According to SevenNet-0 (machine-learned potential), hexagonal Hf6Sn2Ge (space group P-62m) has an elastic stiffness c44 of 29.83 GPa, an isotropic Poisson ratio (VRH) of 0.406, a longitudinal wave speed c_L in a polycrystal of 3.470 km s⁻¹, an aggregate shear-wave velocity V_S of 1.381 km s⁻¹ and an elastic-constant Debye temperature T_D of 167.7 K. At the EAM (force field) level, Pt4Ag5 (space group I4/mmm) shows an elastic stiffness c44 of 69.61 GPa, an ω_max(Γ) of the simulation cell of 182.0 cm⁻¹, an isotropic Poisson ratio (VRH) of 0.364, a longitudinal wave speed c_L in a polycrystal of 3.697 km s⁻¹, an aggregate shear-wave velocity V_S of 1.710 km s⁻¹ and an elastic-constant Debye temperature T_D of 229.5 K. At the MACE-MPA-0 (machine-learned potential) level, hexagonal La3MnGa3Ge2 (space group P-62m) (remark: not the ground state) shows an elastic stiffness c44 of 48.66 GPa, an isotropic Poisson ratio (VRH) of 0.320, a longitudinal wave speed c_L in a polycrystal of 3.458 km s⁻¹, an aggregate shear-wave velocity V_S of 1.781 km s⁻¹ and an elastic-constant Debye temperature T_D of 209.4 K. At the PET-MAD-S 1.6 (machine-learned potential) level, tetragonal HfTaNb (space group I4mm) shows an elastic stiffness c44 of 44.43 GPa, an isotropic Poisson ratio (VRH) of 0.363, a longitudinal wave speed c_L in a polycrystal of 3.600 km s⁻¹, an aggregate shear-wave velocity V_S of 1.668 km s⁻¹ and an elastic-constant Debye temperature T_D of 207.7 K. When HfTaNb (alloy, Im-3m) is measured, the Debye temperature is 189 K (calorimetric, relaxation calorimetry). At the PET-OMAD-S (machine-learned potential) level, tetragonal CaPd4In2 (space group P42/mnm) shows an elastic stiffness c44 of 29.69 GPa and an isotropic Poisson ratio (VRH) of 0.408. According to MACE-MPA-0 (machine-learned potential), tetragonal Co2NiCu (space group I-4m2) has an elastic stiffness c44 of 128.8 GPa, an isotropic Poisson ratio (VRH) of 0.284, a longitudinal wave speed c_L in a polycrystal of 5.907 km s⁻¹, an aggregate shear-wave velocity V_S of 3.242 km s⁻¹ and an elastic-constant Debye temperature T_D of 480.7 K. According to PBEsol, hexagonal Ca3Ag3AsSb2 (space group P-62m) has an elastic stiffness c44 of 39.78 GPa, an isotropic Poisson ratio (VRH) of 0.256, a longitudinal wave speed c_L in a polycrystal of 4.229 km s⁻¹, an aggregate shear-wave velocity V_S of 2.424 km s⁻¹ and an elastic-constant Debye temperature T_D of 282.3 K. At the PET-OMat-S (machine-learned potential) level, trigonal LaScNi2Si2 (space group P-3m1) shows an elastic stiffness c44 of 47.49 GPa, an isotropic Poisson ratio (VRH) of 0.276, a longitudinal wave speed c_L in a polycrystal of 5.668 km s⁻¹, an aggregate shear-wave velocity V_S of 3.151 km s⁻¹ and an elastic-constant Debye temperature T_D of 401.4 K. According to MACE-MPA-0 (machine-learned potential), hexagonal La3MnInS7 (space group P63) (remark: not the ground state) has an elastic stiffness c44 of 26.98 GPa, an ω_max(Γ) of the simulation cell of 330.4 cm⁻¹, an isotropic Poisson ratio (VRH) of 0.285, a longitudinal wave speed c_L in a polycrystal of 4.106 km s⁻¹, an aggregate shear-wave velocity V_S of 2.252 km s⁻¹ and an elastic-constant Debye temperature T_D of 258.5 K. According to SevenNet-l3i5 (machine-learned potential), Pd2AuAgSn4 (space group P-3m1) has an elastic stiffness c44 of 20.99 GPa, an isotropic Poisson ratio (VRH) of 0.416, a longitudinal wave speed c_L in a polycrystal of 3.166 km s⁻¹, an aggregate shear-wave velocity V_S of 1.200 km s⁻¹ and an elastic-constant Debye temperature T_D of 144.1 K. According to PET-OMat-S (machine-learned potential), tetragonal MnRh5Cu2 (space group I4/mmm) has an elastic stiffness c44 of 134.3 GPa, an isotropic Poisson ratio (VRH) of 0.274, a longitudinal wave speed c_L in a polycrystal of 5.217 km s⁻¹, an aggregate shear-wave velocity V_S of 2.913 km s⁻¹ and an elastic-constant Debye temperature T_D of 406.9 K. At the PET-OMAD-S+D3(BJ) (machine-learned potential) level, MgHgPbSiP4 (space group I-4) shows an elastic stiffness c44 of 35.13 GPa, an ω_max(Γ) of the simulation cell of 466.6 cm⁻¹, a mixing enthalpy with respect to I-4 MgHgSi2P4 and I-4 MgHgPb2P4 of 5.917 meV per atom, an isotropic Poisson ratio (VRH) of 0.333, a longitudinal wave speed c_L in a polycrystal of 4.436 km s⁻¹ and an aggregate shear-wave velocity V_S of 2.220 km s⁻¹. According to PET-MAD-S 1.6 (machine-learned potential), In4GaAs4N (space group I4/m) has an elastic stiffness c44 of 41.32 GPa, an ω_max(Γ) of the simulation cell of 381.8 cm⁻¹, an isotropic Poisson ratio (VRH) of 0.249, a longitudinal wave speed c_L in a polycrystal of 4.292 km s⁻¹, an aggregate shear-wave velocity V_S of 2.482 km s⁻¹ and an elastic-constant Debye temperature T_D of 301.2 K. According to MACE-MPA-0 (machine-learned potential), hexagonal PdNiSn (space group P-62m) has an elastic stiffness c44 of 54.28 GPa, an isotropic Poisson ratio (VRH) of 0.377, a longitudinal wave speed c_L in a polycrystal of 4.377 km s⁻¹, an aggregate shear-wave velocity V_S of 1.944 km s⁻¹ and an elastic-constant Debye temperature T_D of 259.9 K. At the MACE-MPA-0 (machine-learned potential) level, tetragonal Ti3TaMn2 (space group P4/mmm) shows an elastic stiffness c44 of 52.67 GPa, an isotropic Poisson ratio (VRH) of 0.363, a longitudinal wave speed c_L in a polycrystal of 5.303 km s⁻¹, an aggregate shear-wave velocity V_S of 2.460 km s⁻¹ and an elastic-constant Debye temperature T_D of 337.5 K. At the MACE-MPA-0+D3(BJ) (machine-learned potential) level, trigonal YSiTe3 (space group P-31m) shows an elastic stiffness c44 of 8.91 GPa and an isotropic Poisson ratio (VRH) of 0.218. At the PBEsol level, tetragonal BaIn2Po4 (space group I422) shows an elastic stiffness c44 of 15.49 GPa, an ω_max(Γ) of the simulation cell of 159.8 cm⁻¹, an isotropic Poisson ratio (VRH) of 0.263, a longitudinal wave speed c_L in a polycrystal of 2.344 km s⁻¹, an aggregate shear-wave velocity V_S of 1.329 km s⁻¹ and an elastic-constant Debye temperature T_D of 130.7 K. At the PET-OMAD-S (machine-learned potential) level, Ti4NbCN4 (space group I4/mmm) shows an elastic stiffness c44 of 127.5 GPa, an isotropic Poisson ratio (VRH) of 0.241, a longitudinal wave speed c_L in a polycrystal of 8.915 km s⁻¹, an aggregate shear-wave velocity V_S of 5.204 km s⁻¹ and an elastic-constant Debye temperature T_D of 806.2 K. At the PBEsol level, RbBrF2 (space group R-3m) shows an elastic stiffness c44 of -0.84 GPa. At the PET-OMat-S (machine-learned potential) level, Cu2InAlTe4 (space group I-42m) shows an elastic stiffness c44 of 28.29 GPa, an isotropic Poisson ratio (VRH) of 0.310, a longitudinal wave speed c_L in a polycrystal of 3.662 km s⁻¹, an aggregate shear-wave velocity V_S of 1.920 km s⁻¹ and an elastic-constant Debye temperature T_D of 206.9 K. According to PET-MAD-S 1.6 (machine-learned potential), tetragonal Ag2AuNTe4 (space group P-421m) (remark: doubtful: it relaxed to a cell whose proportions differ from the given one's by over 8%) has an elastic stiffness c44 of 11.88 GPa, an ω_max(Γ) of the simulation cell of 396.9 cm⁻¹, an isotropic Poisson ratio (VRH) of 0.401, a longitudinal wave speed c_L in a polycrystal of 3.039 km s⁻¹, an aggregate shear-wave velocity V_S of 1.235 km s⁻¹ and an elastic-constant Debye temperature T_D of 138.7 K. According to SevenNet-l3i5 (machine-learned potential), hexagonal LaZnSi (space group P63/mmc) has an elastic stiffness c44 of 31.32 GPa, an isotropic Poisson ratio (VRH) of 0.313, a longitudinal wave speed c_L in a polycrystal of 4.418 km s⁻¹, an aggregate shear-wave velocity V_S of 2.307 km s⁻¹ and an elastic-constant Debye temperature T_D of 271.5 K. According to PET-OMat-S+D3(BJ) (machine-learned potential), trigonal Sr3Mg2Cu2As4 (space group P-3m1) has an elastic stiffness c44 of 42.14 GPa and an isotropic Poisson ratio (VRH) of 0.204. According to EAM (force field), trigonal CoAg2Cu3 (space group P-3m1) has an elastic stiffness c44 of 30.13 GPa, an isotropic Poisson ratio (VRH) of 0.372, a longitudinal wave speed c_L in a polycrystal of 4.245 km s⁻¹, an aggregate shear-wave velocity V_S of 1.919 km s⁻¹ and an elastic-constant Debye temperature T_D of 267.9 K.